{"formula": "monoclinic C20H12Cl2N4O4", "sg": "Cc", "xc": "HSE06+D3(BJ)", "remark": "doubtful: the cell isn't fully relaxed", "average volume per atom [Å^3/atom]": 10.8}
{"formula": "SrFe2O6", "sg": "P63/mcm", "xc": "N12", "remark": "not the ground state", "enthalpy of formation [eV/atom]": -1.42}
{"formula": "monoclinic Pb3Sb2O8", "sg": "C2/m", "case": "biaxially strained by +3% in the (001) plane", "xc": "DD-PBE0", "computed electronic band gap [eV]": 3.11}
{"formula": "cubic Ru3HfC", "sg": "Pm-3m", "case": "biaxially strained by +1.6% in the (110) plane", "xc": "SevenNet-l3i5 (machine-learned potential)", "average volume per atom [Å^3/atom]": 13.8}
{"formula": "cubic OsLaRa2O6", "sg": "Fm-3m", "case": "biaxially strained by +2% in the (001) plane", "xc": "DFT (r2SCAN)", "density ρ [g/cm3]": 8.651, "average nearest-neighbor distance [Å]": 2.244, "minimum distance from Os to its nearest neighbors [Å]": 1.971, "largest Os–ligand distance in the first coordination shell [Å]": 2.005, "out-of-plane strain normal to (001) [%]": -1.079}
{"formula": "zircon-type VYO4", "xc": "hybrid DFT (HSE06)", "computed Eg^dir [eV]": 4.558, "directionally averaged hole effective mass (harmonic mean) [m0]": 4.138, "observed": "band gap 3.8 eV (zircon, single crystal, optical absorption and reflectance)"}
{"formula": "rhombohedral Ru2MnMg", "sg": "R-3m", "xc": "HSE12s", "magnetic moment per atom [μB/atom]": 0.72}
{"formula": "C9H11ClN2O", "sg": "P-1", "xc": "optB88-vdW", "computed electronic band gap [eV]": 2.94}
{"formula": "rhombohedral TaLaSr2O6", "sg": "R-3", "xc": "hybrid DFT (HSE06)", "computed Eg^dir [eV]": 5.468, "arithmetic mean of the Voigt and Reuss shear moduli [GPa]": 52.02, "E_VRH [GPa]": 137.8, "elastic constant C11 [GPa]": 234.5, "elastic constant C12 [GPa]": 110.9, "elastic constant C13 [GPa]": 76.02}
{"formula": "rhombohedral AlNiSc2O6", "sg": "R3", "xc": "HSE12s", "computed electronic band gap [eV]": 0.00}
{"formula": "monoclinic GeO2", "sg": "C2/m", "xc": "hybrid DFT (HSE06)", "a-axis length [Å]": 11.13, "unit-cell edge length b [Å]": 15.62, "length of lattice vector c [Å]": 9.387, "density ρ [g/cm3]": 2.649, "average nearest-neighbor distance [Å]": 1.728, "β (conventional cell) [°]": 105.3, "observed": "GeO2 (tetragonal, P42/mnm): density 6.24 g/cm³"}
{"formula": "rhombohedral Sc2Ge3S3Te3", "sg": "R3m", "xc": "rVV10", "enthalpy of formation [eV/atom]": -0.76}
{"formula": "stannite ZnCu2SiTe4", "xc": "DFT (r2SCAN)", "computed electronic band gap [eV]": 0.50, "observed": "band gap 1.47 eV (tetragonal)"}
{"formula": "monoclinic MoZrTi2S8", "sg": "P2/m", "case": "-2.25% uniaxial strain parallel to [100]", "xc": "HSE12", "computed electronic band gap [eV]": 0.00}
{"formula": "orthorhombic PdGe", "sg": "Cmcm", "xc": "DFT-PBEsol", "remark": "doubtful", "avg. Fermi velocity vF [10⁵ m/s]": 6.868}
{"formula": "orthorhombic NbTi3", "sg": "Pmmn", "case": "+1.5% shear deformation between [100] and [010]", "xc": "DFT (r2SCAN)", "electronic density of states near the Fermi level (within about 0.2 eV) [states/eV per atom]": 1.184, "energy relative to the unstrained structure [meV per atom]": 0.470, "τ [GPa]": 0.557}